Relaxed structures from a DFT study of interstitial Pt in LiTaO3 (R3c)

They can include metastable forms and reference structures, such as a clean host or a free molecule. Learned potentials proposed many of the starting structures, and made any amorphous part.

A periodic cell (Li16O48PtTa16, charge +2), relaxed in r2SCAN with forces of up to 0.51 eV/Å left:
81
Lattice="5.1374 -8.8982 0 -5.1374 -8.8982 0 -5.1374 -2.9661 -9.201" pbc="T T T"
Li -5.104 -11.889 -9.165
Li -2.568 -7.475 -9.13
Ta -7.673 -10.524 -8.658
Ta -5.179 -14.761 -8.492
Ta -5.102 -6.033 -8.527
Ta -2.615 -10.42 -8.448
Li -5.268 -17.58 -8.113
O -4.327 -19.822 -7.83
O -4.089 -16.031 -7.544
O -6.782 -15.061 -7.489
O -1.62 -14.976 -7.49
O -4.52 -13.244 -7.533
O -6.732 -11.75 -7.534
O -4.262 -10.575 -7.497
O -1.924 -8.874 -7.533
O -4.127 -7.313 -7.522
O -4.445 -4.555 -7.47
O -1.642 -11.737 -7.424
O -7.248 -8.955 -7.399
Li -2.674 -13.294 -6.876
Li -5.135 -8.912 -6.808
Li -2.544 -4.507 -6.799
Pt -3.792 -18.562 -6.406
Ta -0.024 -12.124 -6.259
Ta -2.516 -16.111 -6.2
Ta -5.178 -11.863 -6.166
Ta -2.526 -7.473 -6.157
O -0.289 -10.299 -5.361
O -6.026 -7.589 -5.251
O -3.29 -14.694 -5.224
O -1.05 -13.261 -5.19
O -6.156 -13.196 -5.199
O -3.53 -12.06 -5.186
O -5.835 -10.327 -5.218
O -3.58 -8.779 -5.226
O -3.193 -5.96 -5.179
O -3.524 -3.324 -5.22
O -0.924 -7.636 -5.137
O -3.388 -17.373 -4.875
Li -2.67 -10.379 -4.56
Li -5.095 -5.971 -4.581
Li -0.058 -5.935 -4.596
Li -2.493 -1.623 -4.339
Ta -2.632 -13.342 -3.852
Ta -5.167 -8.908 -3.905
Ta -2.587 -4.499 -3.869
Ta -0.005 -8.868 -3.799
O -1.881 -11.824 -2.962
O -4.136 -10.248 -2.959
O -1.67 -9.171 -2.972
O -1.616 -18.032 -2.871
O -1.634 -14.681 -2.897
O 0.892 -13.569 -2.901
O -4.258 -13.532 -2.859
O 1.015 -10.222 -2.894
O -4.515 -7.377 -2.926
O -1.579 -5.81 -2.891
O -1.951 -2.94 -2.916
O 0.629 -7.373 -2.824
Li -2.59 -7.471 -2.447
Li 0.05 -11.85 -2.292
Li -0.057 -2.923 -2.343
Li 2.551 -7.453 -2.223
Ta -0.043 -14.849 -1.645
Ta -2.584 -10.466 -1.639
Ta -0.006 -5.92 -1.565
Ta 2.571 -10.409 -1.545
O -3.213 -8.885 -0.756
O -1.037 -16.13 -0.589
O -3.579 -11.778 -0.648
O 1.531 -11.708 -0.628
O -0.947 -10.59 -0.642
O 1.936 -8.865 -0.592
O -1.006 -7.307 -0.617
O 1.6 -6.153 -0.572
O -0.904 -1.73 -0.612
O -0.635 -13.367 -0.529
O -3.577 -6.162 -0.547
O -0.747 -4.469 -0.539
Li -5.16 -8.896 -0.214
Li 2.449 -13.346 -0.028

A periodic cell (Li16O48PtTa16, charge +2), relaxed in r2SCAN with forces of up to 0.30 eV/Å left:
81
Lattice="5.1374 -8.8982 0 -5.1374 -8.8982 0 -5.1374 -2.9661 -9.201" pbc="T T T"
Li -0.022 -11.887 -9.187
Li -5.11 -11.892 -9.132
Li -2.557 -7.407 -9.15
Pt -2.673 -16.256 -8.66
Ta -7.711 -10.446 -8.505
Ta -2.578 -10.369 -8.491
Ta -5.136 -5.952 -8.509
Ta -5.171 -14.881 -8.314
O -4.203 -19.44 -7.498
O -6.892 -15.02 -7.496
O -4.477 -13.287 -7.495
O -6.69 -11.661 -7.493
O -1.564 -11.679 -7.499
O -4.218 -10.574 -7.497
O -7.062 -8.8 -7.454
O -1.961 -8.833 -7.495
O -4.227 -7.278 -7.486
O -4.54 -4.402 -7.523
O -1.713 -14.963 -7.42
Li -7.749 -13.322 -7.079
O -4.515 -16.038 -6.93
Li -2.577 -13.277 -6.841
Li -0.095 -8.955 -6.788
Li -5.145 -8.892 -6.81
Ta -0.027 -11.858 -6.209
Ta -5.094 -11.829 -6.169
Ta -2.602 -7.445 -6.173
Ta -2.65 -16.325 -5.947
O -3.471 -3.137 -5.26
O -6.112 -13.201 -5.247
O -0.985 -13.164 -5.192
O -3.454 -12.035 -5.193
O -5.775 -10.346 -5.167
O -0.645 -10.326 -5.194
O -3.633 -8.75 -5.195
O -3.294 -5.894 -5.22
O -3.546 -17.718 -5.07
O -3.174 -14.756 -5.067
O -1.064 -7.672 -5.078
O -6.104 -7.61 -5.08
Li -0.043 -14.824 -4.571
Li -2.578 -10.328 -4.564
Li -0.007 -5.965 -4.625
Li -2.525 -1.515 -4.552
Ta -2.584 -4.449 -4.084
Ta -2.545 -13.257 -3.848
Ta -0.036 -8.96 -3.82
Ta -5.098 -8.908 -3.82
O -1.648 -18.028 -2.866
O -1.52 -14.606 -2.864
O 1.016 -13.568 -2.86
O -4.165 -13.535 -2.936
O -4.125 -10.227 -2.853
O 0.674 -7.387 -2.938
O -1.546 -5.709 -2.93
O -1.988 -2.964 -2.893
O -1.878 -11.771 -2.834
O 0.939 -10.261 -2.795
O -1.657 -9.089 -2.826
O -4.462 -7.384 -2.825
Li -2.519 -7.383 -2.452
Li -2.547 -16.298 -2.294
Li -0.01 -2.99 -2.324
Li 0.026 -11.896 -2.167
Li -2.37 -4.489 -1.663
Ta -0.048 -14.81 -1.595
Ta 2.584 -10.342 -1.598
Ta 0.076 -5.978 -1.645
Ta -2.521 -10.388 -1.51
O -0.433 -4.335 -0.794
O -0.97 -16.152 -0.582
O 1.917 -8.861 -0.58
O -3.224 -8.803 -0.575
O -1.006 -7.171 -0.584
O 1.706 -6.159 -0.64
O -0.955 -1.705 -0.586
O -0.598 -13.302 -0.524
O 1.609 -11.783 -0.543
O -3.531 -11.647 -0.496
O -0.929 -10.587 -0.506
O -3.449 -5.949 -0.542

A periodic cell (Li38O114PtTa38), relaxed in r2SCAN with forces of up to 0.14 eV/Å left:
191
Lattice="7.706 10.3812 4.6005 12.8434 -1.483 -4.6005 -5.1374 11.8642 -4.6005" pbc="T T T"
Li 7.69 10.387 -9.159
O 8.341 8.97 -7.523
O 6.13 10.553 -7.528
O 8.607 11.68 -7.517
Li 5.143 8.906 -6.863
Li 10.251 8.896 -6.866
Li 7.73 13.35 -6.874
Ta 10.285 5.95 -6.18
Ta 2.575 10.334 -6.209
Ta 7.702 10.384 -6.178
Ta 10.284 14.846 -6.176
O 4.116 13.286 -5.427
O 12.205 3.029 -5.235
O 9.279 4.612 -5.218
O 11.922 5.74 -5.215
O 6.783 5.758 -5.208
O 4.472 7.471 -5.208
O 9.619 7.467 -5.22
O 1.558 9.034 -5.236
O 6.693 9.061 -5.227
O 11.833 9.055 -5.223
O -0.92 10.202 -5.194
O 4.212 10.16 -5.234
O 9.346 10.179 -5.219
O 1.866 11.831 -5.228
O 7.056 11.915 -5.225
O 12.225 11.925 -5.224
O 9.266 13.512 -5.233
O 6.776 14.604 -5.236
O 11.879 14.643 -5.174
O 9.608 16.378 -5.23
O 11.845 17.952 -5.242
Li 10.299 2.97 -4.601
Li 7.706 7.445 -4.572
Li 12.852 7.42 -4.567
Li 5.144 11.819 -4.591
Li -0.041 11.864 -4.554
Li 10.285 11.876 -4.567
Li 7.651 16.333 -4.574
Li 12.85 16.309 -4.557
Li 2.567 7.426 -4.54
Ta 7.696 4.455 -3.95
Ta 2.516 13.223 -3.95
Ta 10.248 -0.03 -3.92
Ta 12.837 4.449 -3.872
Ta 0.003 8.893 -3.871
Ta 5.13 8.89 -3.881
Ta 10.287 8.906 -3.882
Ta 7.722 13.345 -3.891
Ta -2.584 13.362 -3.855
Ta 12.858 13.351 -3.853
Ta 10.274 17.793 -3.906
Ta 15.402 17.802 -3.869
Pt 3.814 15.415 -3.776
O 8.607 -0.232 -2.96
O 5.758 1.545 -2.971
O 10.943 1.538 -2.977
O 3.593 11.967 -2.975
O 0.818 13.057 -3.014
O 3.555 3.122 -2.944
O 13.85 3.131 -2.929
O 8.673 3.171 -2.866
O 11.194 4.207 -2.944
O 6.106 4.257 -2.854
O 8.335 5.944 -2.871
O 3.214 5.984 -2.913
O 13.483 5.992 -2.923
O 1.005 7.57 -2.921
O 6.145 7.576 -2.923
O 11.277 7.577 -2.925
O -1.651 8.697 -2.915
O 3.487 8.698 -2.916
O 8.623 8.683 -2.927
O 13.763 8.718 -2.944
O 0.644 10.399 -2.897
O 5.808 10.412 -2.927
O 10.912 10.434 -2.926
O 16.075 10.425 -2.899
O -1.616 12.012 -2.901
O 8.707 12.017 -2.934
O 13.803 12.02 -2.863
O 6.081 13.12 -2.919
O 11.154 13.156 -2.919
O 16.339 13.167 -2.892
O -1.913 14.882 -2.908
O 8.329 14.892 -2.928
O 13.457 14.887 -2.855
O 11.279 16.485 -2.924
O 16.414 16.484 -2.914
O 6.196 16.582 -2.927
O 8.657 17.62 -2.909
O 13.76 17.611 -2.898
O 10.938 19.323 -2.942
O 0.991 16.5 -2.848
O 3.583 17.825 -2.748
O 2.868 14.469 -2.357
Li 7.679 1.464 -2.316
Li 5.132 5.948 -2.261
Li 10.297 5.895 -2.274
Li 15.415 5.944 -2.301
Li 2.572 10.364 -2.275
Li 7.726 10.39 -2.266
Li 12.824 10.384 -2.254
Li 0.026 14.82 -2.265
Li 10.262 14.836 -2.28
Li 15.399 14.842 -2.318
Li 0.007 5.936 -2.25
Li 7.733 19.303 -2.238
Li 5.395 14.735 -2.037
Ta 10.287 2.834 -1.631
Ta 5.07 2.934 -1.606
Ta 0.001 2.973 -1.574
Ta 2.572 7.419 -1.562
Ta 7.709 7.446 -1.588
Ta 12.858 7.435 -1.593
Ta 17.981 7.407 -1.606
Ta 5.159 11.84 -1.602
Ta 15.404 11.848 -1.609
Ta -0.014 11.866 -1.596
Ta 10.275 11.897 -1.588
Ta 7.719 16.349 -1.584
Ta 12.823 16.322 -1.575
Ta 2.59 16.376 -1.588
Ta 5.141 20.812 -1.543
Li 7.572 4.429 -1.139
O 6.727 2.628 -0.711
O 9.727 4.565 -0.727
O 1.658 11.694 -0.655
O 1.894 0.078 -0.612
O 4.085 1.623 -0.63
O 1.644 2.779 -0.609
O 4.508 4.479 -0.602
O 1.566 6.097 -0.618
O 6.7 6.098 -0.64
O 11.859 6.149 -0.605
O 4.217 7.204 -0.617
O 14.508 7.23 -0.638
O 9.359 7.252 -0.6
O 7.055 8.947 -0.611
O 1.925 8.956 -0.62
O 12.195 8.974 -0.649
O 17.332 8.951 -0.642
O 4.132 10.546 -0.632
O 14.413 10.546 -0.615
O 19.541 10.539 -0.639
O 9.262 10.551 -0.634
O 6.798 11.648 -0.632
O 11.908 11.655 -0.63
O 17.049 11.671 -0.615
O 4.58 13.382 -0.61
O 9.612 13.414 -0.625
O 14.762 13.399 -0.619
O 6.721 15.025 -0.616
O 11.844 14.996 -0.6
O 4.223 16.108 -0.59
O 9.373 16.13 -0.626
O 1.912 17.877 -0.579
O 7.052 17.862 -0.618
O 4.151 19.488 -0.587
O 1.642 20.565 -0.63
Li 2.597 13.483 -0.536
O 1.514 15.155 -0.468
Li 2.571 4.466 0.05
Li 5.127 8.898 0.036
Li 15.406 8.909 0.019
Li 10.278 8.973 0.023
Li 12.829 13.323 0.011
Li 7.695 13.362 0.038
Li 5.13 17.808 0.022
Ta 5.165 5.911 0.721
Ta 2.57 10.417 0.706
Ta 7.72 10.397 0.718
Ta 12.835 10.372 0.714
Ta 10.258 14.855 0.713
Ta 10.302 6.089 0.764
Ta 5.125 14.845 0.755
O 3.499 5.725 1.675
O 5.784 7.474 1.665
O 11.008 7.56 1.682
O 13.841 9.046 1.665
O 3.572 9.079 1.661
O 8.734 9.082 1.68
O 6.068 10.179 1.673
O 11.195 10.212 1.692
O 8.356 11.929 1.675
O 6.148 13.515 1.684
O 8.624 14.635 1.68
O 5.798 16.369 1.696
Li 5.153 11.868 2.314
Li 10.251 11.872 2.337
Li 7.682 7.52 2.368

A periodic cell (Li38O114PtTa38), relaxed in r2SCAN with forces of up to 0.10 eV/Å left:
191
Lattice="7.706 10.3812 4.6005 12.8434 -1.483 -4.6005 -5.1374 11.8642 -4.6005" pbc="T T T"
O 8.463 8.911 -7.527
O 6.168 10.505 -7.548
O 8.629 11.64 -7.536
Li 5.149 8.881 -6.879
Li 7.711 13.336 -6.872
Li 10.29 8.896 -6.405
Ta 10.299 5.938 -6.177
Ta 2.6 10.384 -6.18
Ta 7.717 10.357 -6.195
Ta 10.267 14.819 -6.19
O 1.928 11.949 -5.264
O 6.795 14.578 -5.259
O 12.234 2.993 -5.192
O 9.268 4.653 -5.179
O 6.78 5.722 -5.217
O 11.932 5.758 -5.166
O 4.488 7.465 -5.247
O 6.717 9.027 -5.245
O 11.838 9.082 -5.174
O 9.349 10.148 -5.186
O -1.016 10.199 -5.162
O 4.259 10.194 -5.241
O 7.079 11.876 -5.238
O 12.175 11.917 -5.241
O 4.137 13.514 -5.217
O 9.276 13.487 -5.234
O 11.921 14.628 -5.234
O 9.637 16.354 -5.248
O 11.837 17.943 -5.24
O 9.645 7.462 -5.149
O 1.643 9.165 -5.113
Li 10.291 2.988 -4.697
Li 2.547 7.412 -4.611
Li 7.706 7.385 -4.569
Li 10.268 11.84 -4.567
Li -0.001 11.865 -4.605
Li 5.159 11.868 -4.561
Li 7.702 16.301 -4.576
Li 12.833 16.32 -4.552
Li 12.848 7.436 -4.545
Ta 10.29 -0.022 -3.893
Ta 7.714 4.44 -3.879
Ta 12.846 4.46 -3.867
Ta -0.021 8.937 -3.859
Ta 5.143 8.897 -3.894
Li -2.59 10.376 -3.862
Ta 2.534 13.333 -3.908
Ta 7.716 13.321 -3.894
Ta 12.83 13.347 -3.884
Ta -2.579 13.352 -3.908
Ta 10.276 17.773 -3.884
Ta 15.449 17.753 -3.896
Ta 10.267 8.883 -3.796
O 6.191 16.318 -3.133
O 6.049 13.098 -2.969
O 3.184 14.879 -2.957
O 8.63 17.503 -2.983
O 3.468 17.555 -2.966
O 8.642 -0.203 -2.945
O 5.794 1.538 -2.933
O 10.933 1.507 -2.928
O 3.577 3.135 -2.942
O 8.703 3.108 -2.923
O 13.855 3.116 -2.932
O 6.049 4.245 -2.935
O 11.203 4.24 -2.918
O 3.198 6 -2.945
O 8.338 5.976 -2.913
O 13.517 5.974 -2.901
O 0.947 7.579 -2.909
O 6.141 7.568 -2.932
O 11.277 7.559 -2.882
O 3.486 8.687 -2.94
O 8.621 8.707 -2.863
O 13.762 8.679 -2.936
O 5.776 10.413 -2.936
O 10.947 10.426 -2.895
O 16.063 10.418 -2.934
O 0.669 10.459 -2.928
O -1.628 11.944 -2.932
O 3.553 12.032 -2.925
O 8.721 12.003 -2.93
O 13.864 12.037 -2.942
O 0.886 13.139 -2.942
O 11.19 13.141 -2.926
O 16.408 13.123 -2.932
O 8.364 14.836 -2.924
O -1.922 14.86 -2.932
O 13.5 14.875 -2.939
O 0.928 16.452 -2.95
O 11.297 16.46 -2.94
O 16.415 16.464 -2.876
O 13.786 17.587 -2.939
O 10.904 19.308 -2.903
O -1.655 8.847 -2.803
Li 5.085 14.743 -2.416
Li 7.771 19.228 -2.397
Li 7.705 1.475 -2.277
Li 5.123 5.925 -2.324
Li 10.27 5.907 -2.259
Li 15.427 5.923 -2.254
Li 2.574 10.382 -2.288
Li 7.683 10.391 -2.278
Li 12.881 10.39 -2.289
Li -0.052 14.793 -2.267
Li 10.274 14.84 -2.267
Li 15.437 14.815 -2.277
Li 0.058 5.906 -2.174
Ta 2.434 16.296 -1.676
Ta 10.286 2.932 -1.611
Ta -0.031 2.96 -1.605
Ta 5.123 2.976 -1.596
Ta 2.543 7.429 -1.611
Ta 7.688 7.39 -1.571
Ta 12.869 7.407 -1.571
Ta 17.987 7.406 -1.578
Ta -0.006 11.862 -1.576
Ta 5.113 11.878 -1.586
Ta 10.284 11.861 -1.575
Ta 15.472 11.909 -1.638
Ta 7.635 16.234 -1.61
Ta 12.857 16.316 -1.589
O 7.391 18.071 -0.808
O 9.633 4.488 -0.665
O 6.803 14.739 -0.662
O 1.521 14.967 -0.666
O 1.944 17.853 -0.654
O 1.954 -0.004 -0.624
O 4.14 1.637 -0.633
O 1.65 2.716 -0.644
O 6.773 2.774 -0.634
O 4.46 4.503 -0.646
O 1.557 6.099 -0.638
O 6.681 6.066 -0.627
O 11.842 6.099 -0.631
O 4.197 7.22 -0.636
O 9.344 7.169 -0.62
O 14.507 7.217 -0.604
O 7.037 8.917 -0.613
O 12.219 8.948 -0.628
O 17.331 8.933 -0.626
O 1.916 8.955 -0.643
O 4.119 10.532 -0.643
O 9.274 10.529 -0.631
O 19.55 10.514 -0.638
O 14.43 10.561 -0.645
O 6.785 11.615 -0.649
O 17.083 11.647 -0.634
O 1.632 11.669 -0.62
O 11.938 11.669 -0.63
O 4.516 13.383 -0.621
O 9.639 13.381 -0.614
O 14.79 13.407 -0.646
O 11.83 15.004 -0.639
O 4.042 15.995 -0.593
O 9.295 16.083 -0.614
Pt 5.538 17.352 -0.587
O 4.129 19.545 -0.631
O 1.636 20.548 -0.614
Li 7.711 4.435 -0.055
Li 10.286 8.871 -0.131
Li 2.53 4.436 0.003
Li 5.118 8.911 0.028
Li 15.437 8.905 0.024
Li 7.742 13.245 0.04
Li 2.617 13.385 0.023
Li 12.844 13.369 0.023
Ta 10.275 5.862 0.704
Ta 5.083 5.961 0.677
Ta 2.57 10.377 0.713
Ta 7.68 10.381 0.687
Ta 12.922 10.399 0.67
Ta 10.257 14.843 0.699
Ta 5.26 14.938 0.663
O 10.958 7.439 1.629
O 8.697 9.019 1.624
O 11.211 10.205 1.631
O 3.469 5.722 1.659
O 5.774 7.448 1.669
O 3.572 9.053 1.662
O 13.851 9.059 1.682
O 6.056 10.166 1.672
O 8.354 11.889 1.657
O 6.166 13.508 1.672
O 8.65 14.618 1.706
O 5.847 16.236 1.958
Li 7.704 7.405 2.33
Li 5.141 11.883 2.299
Li 10.274 11.906 2.309
Ta 10.295 8.922 2.817
Li 7.704 10.383 4.596

A periodic cell (Li16O48PtTa16), relaxed in r2SCAN with forces of up to 0.21 eV/Å left:
81
Lattice="5.1374 -8.8982 0 -5.1374 -8.8982 0 -5.1374 -2.9661 -9.201" pbc="T T T"
Li -0.036 -11.826 -9.163
Li -2.628 -7.402 -9.15
Ta -7.772 -10.515 -8.552
Ta -5.144 -14.797 -8.499
Ta -2.562 -10.369 -8.485
Pt -6.288 -8.417 -8.386
Ta -5.136 -5.81 -8.446
O -4.307 -19.521 -7.59
O -4.054 -16.139 -7.62
O -6.682 -11.782 -7.569
O -6.739 -15.02 -7.489
O -4.457 -13.301 -7.532
O -1.569 -11.694 -7.508
O -4.203 -10.606 -7.521
O -1.933 -8.834 -7.513
O -4.078 -7.155 -7.503
O -4.402 -4.347 -7.497
O -1.582 -14.755 -7.352
O -7.316 -9.292 -6.965
Li -5.079 -17.769 -6.916
Li -2.606 -13.237 -6.842
Li -2.54 -4.455 -6.838
Li -4.823 -9.004 -6.578
Ta -2.503 -16.275 -6.259
Ta -5.143 -11.886 -6.209
Ta 0.001 -11.843 -6.182
Ta -2.549 -7.373 -6.161
O -3.474 -12.089 -5.252
O -3.651 -17.491 -5.178
O -3.209 -14.777 -5.227
O -6.145 -13.186 -5.224
O -0.959 -13.156 -5.182
O -5.693 -10.351 -5.207
O -0.645 -10.301 -5.233
O -3.547 -8.722 -5.21
O -6.043 -7.631 -5.209
O -0.937 -7.557 -5.177
O -3.211 -5.842 -5.211
O -3.473 -3.108 -5.208
Li -7.681 -10.232 -4.938
Li -5.099 -14.817 -4.634
Li -2.566 -10.38 -4.578
Li -5.128 -5.935 -4.607
Ta -2.584 -13.37 -3.927
Ta -5.133 -8.897 -3.851
Ta 0.012 -8.904 -3.911
Ta -2.571 -4.401 -3.872
O -1.576 -14.699 -2.95
O -4.215 -13.579 -2.957
O -1.642 -17.979 -2.917
O 0.934 -13.53 -2.892
O -1.926 -11.834 -2.926
O -4.135 -10.239 -2.923
O 1.008 -10.203 -2.922
O -1.66 -9.107 -2.944
O -4.475 -7.356 -2.948
O 0.689 -7.367 -2.924
O -1.579 -5.73 -2.89
O -1.882 -2.923 -2.883
Li -5.093 -11.891 -2.265
Li 0.008 -11.843 -2.287
Li -2.565 -7.414 -2.307
Li 2.575 -7.424 -2.27
Ta 0.023 -6.032 -1.669
Ta -0.063 -14.846 -1.626
Ta -2.547 -10.41 -1.623
Ta 2.575 -10.361 -1.611
O -1.025 -7.428 -0.791
O 1.534 -11.666 -0.673
O -3.577 -6.258 -0.661
O -0.449 -4.321 -0.708
O -1.044 -16.168 -0.648
O -0.626 -13.313 -0.613
O -3.539 -11.661 -0.596
O -0.907 -10.589 -0.627
O -3.277 -8.911 -0.627
O 1.931 -8.848 -0.625
O 1.644 -6.153 -0.626
O -0.926 -1.655 -0.593
Li 2.096 -13.381 -0.256
Li 0.025 -8.916 0.001

A periodic cell (Li16O48PtTa16, charge +5, atomic moments summing to 0.9 μB), relaxed in r2SCAN:
81
Lattice="5.1374 -8.8982 0 -5.1374 -8.8982 0 -5.1374 -2.9661 -9.201" pbc="T T T"
Li -5.117 -20.664 -9.177
Li -5.209 -11.878 -9.179
Li -7.676 -7.458 -9.139
Ta -7.714 -10.373 -8.694
Ta -5.189 -14.894 -8.41
Ta -2.633 -10.301 -8.421
Ta -5.079 -5.918 -8.404
O -4.173 -19.53 -7.497
O -6.724 -11.607 -7.484
O -7.16 -8.879 -7.491
O -4.193 -16.156 -7.379
O -6.831 -15.023 -7.437
O -1.626 -15.05 -7.436
O -4.551 -13.3 -7.439
O -1.599 -11.673 -7.449
O -4.228 -10.523 -7.378
O -1.91 -8.832 -7.431
O -4.143 -7.284 -7.436
O -4.451 -4.432 -7.359
Li -5.122 -17.843 -6.99
Li -7.659 -13.295 -7.004
Li -5.23 -8.863 -7.005
Li -2.606 -13.353 -6.802
Li -7.766 -10.332 -6.304
Ta -2.523 -16.259 -6.188
Ta -5.138 -11.925 -6.209
Ta -0.119 -11.832 -6.239
Ta -2.593 -7.413 -6.192
O -3.206 -14.786 -5.172
O -6.238 -13.133 -5.173
O -1.012 -13.147 -5.166
O -3.547 -12.074 -5.16
O -0.591 -10.312 -5.155
O -6.063 -7.676 -5.168
O -0.93 -7.562 -5.151
O -3.46 -17.766 -5.111
O -6.032 -10.373 -5.097
O -3.551 -8.768 -5.146
O -3.272 -5.895 -5.141
O -3.434 -2.939 -5.074
Li -5.103 -14.756 -4.577
Li -0.086 -14.81 -4.575
Li -2.555 -10.445 -4.544
Pt 2.543 -10.378 -4.038
Ta -2.578 -13.342 -3.86
Ta -5.005 -8.843 -3.867
Ta -0.129 -8.767 -3.878
Ta -2.617 -4.607 -3.855
O -1.571 -14.66 -2.88
O -4.232 -13.556 -2.881
O 0.893 -13.515 -2.872
O -1.948 -11.802 -2.884
O -4.159 -10.227 -2.872
O -1.65 -9.1 -2.858
O -4.506 -7.365 -2.854
O 0.658 -7.36 -2.872
O -1.58 -5.771 -2.851
O -1.683 -18.019 -2.819
O 1.023 -10.205 -2.818
O -1.943 -2.893 -2.805
Li -5.116 -11.862 -2.335
Li -0.056 -11.877 -2.268
Li -2.585 -7.419 -2.295
Li 2.553 -7.37 -2.275
Ta -0.078 -14.806 -1.546
Ta -2.564 -10.438 -1.548
Ta 0.03 -5.867 -1.548
Ta 2.577 -10.384 -1.236
O -1.053 -16.132 -0.564
O -0.93 -10.612 -0.559
O -3.245 -8.854 -0.642
O -0.991 -7.253 -0.633
O -3.514 -6.1 -0.63
O -0.631 -4.373 -0.553
O -0.673 -13.287 -0.542
O -3.577 -11.701 -0.53
O 1.848 -8.856 -0.456
O 1.638 -6.116 -0.537
O 1.602 -11.745 -0.431
O -0.9 -1.603 -0.42
Li -2.579 -13.324 -0.002

A periodic cell (Li16O48PtTa16, charge +5, atomic moments summing to 0.9 μB), relaxed in r2SCAN with forces of up to 0.14 eV/Å left:
81
Lattice="5.1374 -8.8982 0 -5.1374 -8.8982 0 -5.1374 -2.9661 -9.201" pbc="T T T"
Li -7.651 -16.282 -9.171
Li -2.667 -16.283 -9.17
Li -5.16 -11.94 -9.165
Pt -5.156 -8.898 -8.573
Ta -7.86 -10.486 -8.509
Ta -2.46 -10.45 -8.495
Ta -5.195 -5.761 -8.536
Ta -5.167 -14.835 -8.448
O -6.883 -8.882 -7.556
O -4.303 -7.419 -7.555
O -4.287 -19.46 -7.49
O -4.108 -16.141 -7.495
O -6.824 -15.093 -7.492
O -1.614 -15.075 -7.501
O -4.552 -13.279 -7.493
O -1.601 -11.76 -7.488
O -6.744 -11.657 -7.492
O -4.299 -10.447 -7.544
O -2.01 -8.861 -7.513
O -4.478 -4.383 -7.499
Li -5.15 -17.738 -6.91
Li -2.654 -13.364 -6.889
Li -2.554 -4.491 -6.901
Ta -0.03 -11.868 -6.169
Li -5.151 -8.922 -6.246
Ta -2.573 -16.296 -6.138
Ta -5.2 -11.865 -6.147
Ta -2.576 -7.449 -6.122
O -3.601 -17.657 -5.256
O -3.505 -12.074 -5.253
O -3.269 -5.877 -5.271
Li -5.16 -14.824 -5.17
O -3.213 -14.784 -5.212
O -6.197 -13.181 -5.223
O -0.997 -13.212 -5.204
O -0.713 -10.354 -5.207
O -0.946 -7.641 -5.205
O -3.524 -3.128 -5.203
O -5.769 -10.344 -5.131
O -3.611 -8.715 -5.134
O -6.099 -7.659 -5.136
Li -2.555 -19.234 -4.596
Li -2.661 -10.377 -4.6
Li -5.146 -5.986 -4.597
Ta -2.51 -13.321 -3.936
Ta -0.05 -8.992 -3.936
Ta -2.674 -4.386 -3.943
Ta -5.168 -8.901 -3.74
O -4.278 -13.456 -2.991
O 0.706 -7.395 -2.973
O -1.682 -5.853 -3
O -1.631 -14.636 -2.869
O 0.869 -13.553 -2.919
O -1.928 -11.808 -2.912
O 0.972 -10.246 -2.915
O -1.623 -9.099 -2.867
O -1.976 -2.965 -2.881
O -1.683 -18.026 -2.84
O -4.138 -10.217 -2.835
O -4.534 -7.357 -2.839
Li -2.524 -16.338 -2.355
Li -5.191 -11.775 -2.385
Li -2.663 -7.48 -2.342
Li -0.025 -11.875 -2.221
Ta -0.053 -5.923 -2.094
Ta -0.004 -14.761 -1.584
Ta -2.54 -10.455 -1.585
Ta 2.444 -10.396 -1.589
O -1.065 -16.128 -0.609
O -0.662 -13.282 -0.591
O -3.588 -11.721 -0.567
O 1.521 -11.714 -0.587
O -0.938 -10.602 -0.578
O 1.885 -8.853 -0.575
O -3.203 -8.842 -0.618
O -0.923 -7.21 -0.576
O -3.525 -6.139 -0.565
O 1.515 -6.093 -0.577
O -0.687 -4.513 -0.593
O -0.96 -1.711 -0.627
Li -5.165 -8.883 -0.239
